EV93 predicts that the monoclinic Y2Pt6Al (001) surface in No. 12 (18.0 Å film) has a calculated band gap of 0.0 eV.
HSE06 predicts that monoclinic Ba2InSbSe5 in No. 4 has a calculated widest gap near the Fermi level of 1.492 eV and a calculated gap between filled and empty levels of 1.492 eV. Experiment gives Ba2InSbSe5 (Cmc21) a band gap of 1.92 eV (powder).
PBEsol predicts that a thin film exposing the (110) face of MgSc3In2 (about 8 Å thick, with Tl for the outermost In) has a calculated band gap of 0.0 eV.
PET-MAD-S 1.6 (machine-learned potential) predicts that CsRbCaCl4 in I4mm has a formation energy of -2.5 eV per atom.
PBEsol gives the (010) facet of suredaite (PbSnS3) (3.9 Å film) a surface energy of 0.2 J/m².
r2SCAN gives Pb_Al (site 1 of 3) in rhombohedral Mg5Al9 in No. 166 (1 in 36) a substitution energy of 0.7 eV.
TASK gives neutral Au_Pd in hexagonal Pd3Au3Ag in No. 176 (28-atom cell) (remark: doubtful: the average over energy may be far from the value at the Fermi level itself, and can even change the other way) a density of states within about 0.4 eV of the Fermi level of 0.463 states/eV per atom.
HSE06 predicts that orthorhombic InGaSeS in No. 46 (remark: doubtful: it includes the strain energy of another functional's geometry) has an energy of mixing from InGaSe2 and InGaS2 in the I4/mcm structure of 2.144 meV/atom.
mBEEF gives In_Mg (site 2 of 2) in tetragonal Mg2SnSiAs4 in No. 82 (1 in 10) (remark: doubtful: it includes the strain energy of another functional's geometry) a substitution energy of 1.8 eV.
r2SCAN+D3(BJ)-ATM gives the orthorhombic ZrTaN3 (100) surface in No. 62 (11.4 Å film) a surface energy of 1.5 J/m².
v2-sregTM predicts that tetragonal ScGeTe in No. 129 has a density of states within about 0.2 eV of the Fermi level of 0.464 states/eV per atom.
vdW-DF3-opt2 gives the monoclinic ScZr2Au6 (010) surface in No. 12 (23.0 Å film) a work function of 4.7 eV.
HSE12 predicts that the rhombohedral TiPd4Al3 (11-20) surface in No. 166 (10.9 Å film) has a calculated band gap of 0.0 eV.
MS0 gives Mn_Hf in orthorhombic perovskite SrHfO3 in No. 62 (1 in 8) (remark: doubtful: it includes the strain energy of another functional's geometry) a substitution energy of 5.1 eV.
LDA predicts that rock-salt MgTe has an onset of strong absorption (10 per μm) of 2.334 eV, a reflectance at 589 nm of 34.92 %, a refractive index at 589 nm of 3.887, an extinction coefficient at 589 nm of 0.087, a refractive index at 193 nm of 1.167 and an extinction coefficient at 193 nm of 2.649.
vdW-DF3-opt1 gives orthorhombic Si2CN4 in No. 41 a calculated widest gap near the Fermi level of 4.388 eV and a calculated gap between filled and empty levels of 4.388 eV.
BEEF-vdW gives trigonal Al2InB3P3Sb3 in No. 157 a formation energy of 0.0 eV per atom.
HSE06 predicts that P_Te in monoclinic Ba6S5Te in No. 12 (1 in 4) (remark: doubtful) has a largest spin moment on one atom of 0.717 μB.
optB86b-vdW predicts that Sn2Se3 in Pnma (remark: doubtful: it includes the strain energy of another functional's geometry) has a formation energy of -0.4 eV per atom.
HSE06 predicts that neutral O_i in tetragonal Rb2HgC4N4 in No. 141 (44-atom cell) has a calculated widest gap near the Fermi level of 3.665 eV, a calculated gap between filled and empty levels of 3.496 eV and a net spin moment of the cell of 2 μB.
HSE06 predicts that cubic Co4InO8 in No. 216 has a magnetic moment of 0.1 μB per atom.
PET-MAD-S 1.6 (machine-learned potential) gives orthorhombic Cu5Au3In in No. 44 a shear modulus (Hill average) of 31.99 GPa, a Young's modulus (Hill average) of 88.23 GPa, a highest zone-centre vibration of the computed cell of 178.2 cm⁻¹, an energy of mixing from Cu8In and Au8In in the I4/mmm structure of -18.96 meV/atom, a Poisson's ratio (Hill average) of 0.379 and a longitudinal speed of sound in a polycrystal of 3.572 km/s.
HSE06 gives the hexagonal RbAlPH (11-20) surface in No. 186 (5.9 Å film) an ionization energy of 3.9 eV.
r2SCAN predicts that P_Te (next to 4 Ag and 2 Bi) in monoclinic Ag3BiTe4 in No. 12 (1 in 12) has a lattice constant a of 11.71 Å, a lattice constant b of 8.463 Å, a lattice constant c of 4.381 Å, a mean distance from the doped site to its 6 nearest neighbours of 2.780 Å and a change in volume per atom of -2.851 %.
HSE06 predicts that B_C in rock-salt ThC (1 in 16) has a density of states within about 0.4 eV of the Fermi level of 0.334 states/eV per atom.
SG4 predicts that the rhombohedral CsClF6 (11-20) surface in No. 166 (5.7 Å film) has a calculated smallest direct gap of 3.415 eV.
vdW-DF2 predicts that trigonal TiNbMo in No. 156 has a density of states within about 0.4 eV of the Fermi level of 1.169 states/eV per atom.
r2SCAN+rVV10+SOC predicts that a neutral Te vacancy (site 8 of 8) in Ti2Pd3Te8Se2 in P3m1 (45-atom cell, from the pure elements) (remark: doubtful: it includes the strain energy of another functional's geometry) has a formation energy of 1.8 eV.
MACE-MPA-0 (machine-learned potential) gives Ir_Co in monoclinic CoCl3 in No. 12 (1 in 8) (remark: doubtful: it includes the strain energy of another functional's geometry) a substitution energy of 0.2 eV.
PET-OMat-S (machine-learned potential) predicts that W_V in A15 V3As (1 in 24) has a substitution energy of 0.8 eV.
r2SCAN predicts that half-Heusler ScNiSb in F-43m has a lattice constant a of 6.084 Å, a density of 6.649 g/cm³, a mean distance to the nearest neighbour of 2.634 Å and a shortest distance between two atoms of 2.634 Å. In the lab, it shows a = 6.065 Å (MgAgAs type (half-Heusler)).
PBEsol predicts that neutral Ca_i in monoclinic CaLa5Au6 in No. 12 (24-atom cell, from the pure elements) has a formation energy of 1.8 eV.